PET-OMat-S+D3(BJ) (machine-learned potential) gives neutral Zn on the Hg site (ZnHg) (site 3 of 3) in MgHg3ZnTe5 (magnesium mercury zinc telluride) (space group Imm2, orthorhombic) (30-atom cell, from the pure elements) an E_f of -0.58 eV.
r²SCAN+rVV10 predicts that a neutral O vacancy (site 4 of 8) in ZrTi2GeO8 (space group Pm) (24-atom cell, from the pure elements) (remark: doubtful: it includes the strain energy of another functional's geometry) has an E_f of 4.15 eV.
DFT-PBEsol gives Zr2Si (zirconium silicide) (space group I4/mcm, tetragonal) a mean atomic volume of 18.8 A^3/atom. Measurements on it find a volume of 19.39 Å³/atom (diffraction).
DFT (r2SCAN) predicts that the (010) surface of As2STe2 (space group Cm) (3.9 Å film) has an ionisation energy of 5.54 eV.
DFT-PBEsol gives a neutral Si vacancy (VSi) in willemite-II Si3N4 (28-atom cell) an average nearest-neighbor outward relaxation at the defect site of 0.118 Å and a maximum host-atom displacement Δr_max of 0.158 Å.
PBE0@PBE predicts that Mg3Zn2CdTe6 (magnesium zinc cadmium telluride) (space group P31m, trigonal) has a theoretical minimum direct band gap of 2.818 eV.
revPBE+D3(BJ) predicts that the (10-10) face of GaSe (gallium selenide) (space group P63/mmc, hexagonal) (16.3 Å film) has a WF of 4.73 eV. As measured, GaSe (P-6m2) has a work function of 5.2 eV (ultraviolet photoemission in ultrahigh vacuum).
DFT (r2SCAN) gives a neutral Ba vacancy in tetragonal BaTiO3 (space group P4mm) (30-atom cell) a max. atomic spin moment ms of 0.203 μB.
DFT-PBEsol predicts that neutral Ti on the Si site (TiSi) (7-fold site) in TiNiSi4 (titanium nickel silicide) (space group R-3m, rhombohedral) (24-atom cell) has a DOS within ~0.4 eV of EF of 0.533 states/eV per atom.
DFT-PBEsol gives the (010) face of RuIrGe2 (ruthenium iridium germanide) (space group Pmn21, orthorhombic) (17.6 Å film) a DOS within ~0.2 eV of EF of 0.485 states/eV per atom.
DFT (r2SCAN) predicts that a two-dimensional structure of GeBi2Te4 (space group R-3m, rhombohedral) (1 layer) has an ionisation energy of 5.33 eV.
DFT (r2SCAN) gives Sr2TiSnO6 (space group I4/m) a mean atomic volume of 12.6 A^3/atom.
DFT (LDA) predicts that the Ge2SiN4 (010) surface (space group P21/m, monoclinic) (4.5 Å film) has a ⟨dNN⟩ of 1.730 Å, a height difference between the highest and lowest nuclei in the film of 3.688 Å and a minimum atomic pair distance r_min of 1.618 Å.
PBE+D3 gives As substituting for Se (site 1 of 3) in InGa3Se3S (space group P3m1) (1 in 12) (remark: doubtful: the moment doesn't fit the electron count, so bands are partly filled on this k-mesh) a net spin magnetisation per cell of 0.544 μB and a max. atomic spin moment ms of 0.090 μB.
WC gives a Sc-on-Hf substitution (ScHf) (site 4 of 5) in HfSiC2 (space group Cm, monoclinic) (10% Sc) (remark: doubtful) a net spin magnetisation per cell of 0.123 μB and a max. atomic spin moment ms of 0.030 μB.
SevenNet-0 (machine-learned potential) gives neutral Cu on the Al site (CuAl) in Au-Cu-Al compound AuCuAl4 (space group I422, tetragonal) (24-atom cell, from the pure elements) an E_f of 0.04 eV.